DFT results

At the r2SCAN level, GaLu3O6 [Cmc2_1] shows an electronic permittivity by r2SCAN of 3.95. According to r2SCAN, K2TiO6H6 [R-3] has a density of 2.57 g/cm³, an energy above competing phases of 6 meV/atom and a cohesive energy of 4.21 eV/atom. At the r2SCAN level, Yb4MgRh6Sb6 [Im-3m] shows a formation energy of -0.87 eV/atom. At the r2SCAN level, AlPd2Ge [Fm-3m] shows a density of 8.80 g/cm³, an energy above competing phases of 176 meV/atom, a cohesive energy of 4.41 eV/atom and a states at Fermi level of 0.29 per eV per atom. At the an independent-particle absorption spectrum (r²SCAN, shifted to HSE06's gap) level, Tl2SiF6 [Fm-3m] (gap: HSE06, wavelength: 589, thickness: 500) (remark: on HSE06's gap) shows an absorption coefficient at 589 nm of 0.00 per μm, a limiting solar efficiency of a film 500 nm thick of 0.0 %, a refractive index at 589 nm of 1.66, a birefringence at 589 nm of 0.000 and a Abbe number of 41.0. Experimentally, it has a refractive index of 1.546 (powder, at 589 nm, grain immersion in white light). According to r2SCAN, Sn4AlLi2 [P4/mbm] has a formation energy of -0.11 eV/atom. According to a learned potential, quasi-harmonic to first order, on a structure that the potential relaxed and DFT didn't, hexagonal Laves phase Ir3Mg2Si has a mean linear thermal expansion at 300 K by a learned potential of 10.9 10⁻⁶/K, a mean linear thermal expansion from 300 to 1000 K by a learned potential of 11.4 10⁻⁶/K, a mean Grüneisen parameter at 300 K by a learned potential of 2.45, a thermal pressure coefficient at 300 K by a learned potential of 6.16 MPa/K, a thermal expansion along a at 300 K by a learned potential of 13.7 10⁻⁶/K and a thermal expansion along b at 300 K by a learned potential of 13.7 10⁻⁶/K. According to r2SCAN, LiSrTl2 [Fm-3m] has a net magnetic moment of 0.00 μB/atom.